Simulation summary

formula; symmetry; case; theory; result; experimental value
zircon-type ScPO4; I41/amd; +2.4% uniaxial deformation along [100]; DFT-r2SCAN; volume 10.7 Å³/atom; unstrained ScPO4 (I41/amd): volume 10.50 Å³/atom (diffraction)
cubic Zr3N4; -; -; LDA (VWN); calculated smallest direct gap 0.612 eV; band gap 1.6 eV (cubic (c-Zr3N4))
WO3; P6/mmm; -; DFT-PBEsol; volume 10.6 Å³/atom; WO3 (P21/c): volume 13.22 Å³/atom (diffraction)
GeSi5; C222; -; PBE0; calculated band gap 1.66 eV; -